Computed values

formula & symmetry & measured & functional & theoretical band gap [eV] \\
\hline
rock salt lead telluride & #225 & band gap 0.29 eV (powder, diffuse reflectance) & HSE & 1.06 \\
zinc metastannate & #155 & ZnSnO3 (phase not stated): band gap 3.5 eV (1e+20 carriers per cm³) & B3LYP & 3.24 \\